DFT results

r2SCAN predicts that Sn₂PbSi₅ (P4̄2m) (uniaxial strain ∥ [001]: -0.75%) has a V/N of 26 Å³/atom.
GAM predicts that Zn2Ga2Sn2BiSb5 (C2) has a V/N of 35 Å³/atom.
rVV10 gives InAlSe2Te (Cm) (-0.8% biaxial strain in the (001) plane) a V/N of 27 Å³/atom.
PBEsol gives LaSeO₃F (P1̄) (uniaxial strain ∥ [001]: -3%) a V/N of 18 Å³/atom.
MACE-MPA-0 (machine-learned potential) gives B4P3Sb (P3m1) a V/N of 13 Å³/atom.
r2SCAN predicts that VHfCN (I-4m2) has a V/N of 11 Å³/atom.
PET-MAD-S 1.6 (machine-learned potential) gives CaLa2Zn (P4mm) a V/N of 32 Å³/atom.
PET-OMat-S+D3(BJ) (machine-learned potential) gives CuGa₃P₂Te₂ (P4̄m2) a V/N of 23 Å³/atom.
AM05 predicts that Ge₅Si₂C (Cmm2) (pressure: 16 GPa) has a V/N of 17 Å³/atom.
OFR2 predicts that HfTiCN (Pmma) has a V/N of 11 Å³/atom.
HSE12s predicts that SrCO₃ (R3m) (uniaxial strain ∥ [11̄00]: -1%) has a V/N of 13 Å³/atom. In the lab, unstrained SrCO3 (Pnma) shows a volume of 12.84 Å³/atom (diffraction).
HSEsol predicts that Ba₂AlTaO₆ (Fm3̄m) has a V/N of 12 Å³/atom.
rVV10 gives P₂S₃ (Pmn2₁) a V/N of 25 Å³/atom.
r2SCAN+D3(BJ) predicts that RaAl₂Br₆ (R3) has a V/N of 37 Å³/atom.
SevenNet-0 (machine-learned potential) gives LaZrNi2Ge2 (P-3m1) a V/N of 18 Å³/atom.
r2SCAN predicts that In₃AlSe₆ (R3) (biaxially strained by +0.75% in the (0001) plane) has a V/N of 25 Å³/atom.
HISS gives Cd5SnS4Se2 (P-3m1) a V/N of 22 Å³/atom.
r2SCAN+D3(BJ) predicts that ZrSn₂S₄Se₂ (P3m1) (uniaxial strain ∥ [112̄0]: -1.5%) has a V/N of 24 Å³/atom.
r2SCAN gives Cd₅Hg₂S₆Se (Imm2) a V/N of 26 Å³/atom.
AM05 gives BN (F4̄3m) (uniaxial strain ∥ [001]: +2.4%) a V/N of 6 Å³/atom. Measurements on unstrained BN (F-43m) find a volume of 5.91 Å³/atom (diffraction).
WC gives rock-salt BaTe (Fm-3m) (-0.75% biaxial strain in the (001) plane) a V/N of 42 Å³/atom. Experiment gives unstrained BaTe (Fm-3m) a volume of 42.62 Å³/atom (diffraction).
MACE-MPA-0 (machine-learned potential) predicts that hexagonal Gd2O2S (P-3m1) has a V/N of 17 Å³/atom. In the lab, it shows a volume of 17.12 Å³/atom (diffraction).
PBEsol gives ZrV₃In₂C₂ (P3m1) a V/N of 14 Å³/atom.
LDA gives ZrSn₂ (Cmcm) a V/N of 22 Å³/atom.
r2SCAN+D3(BJ)-ATM gives LiInRuH₆ (P312) a V/N of 10 Å³/atom.
EAM (force field) predicts that CoNiCu₄ (P2/m) has a V/N of 12 Å³/atom.
PBEsol gives Nb8AsP7 (Cmm2) a V/N of 16 Å³/atom.
PBEsol predicts that AlAgZn (P6̄m2) has a V/N of 16 Å³/atom.
MEAM (force field) predicts that L10 VPt (uniaxial strain ∥ [001]: +1%) has a V/N of 14 Å³/atom. In the lab, unstrained VPt (P4/mmm) shows a volume of 14.08 Å³/atom (diffraction).
r2SCAN+D3(BJ)-ATM gives Ag2ZnSiS4 (Pc) (+1.5% biaxial strain in the (010) plane) a V/N of 21 Å³/atom.
r2SCAN predicts that HfIn₂ (P4/mmm) has a V/N of 23 Å³/atom.
PBEsol gives ScAgSe₂ (P3̄m1) (pressure: 3 GPa) a V/N of 20 Å³/atom.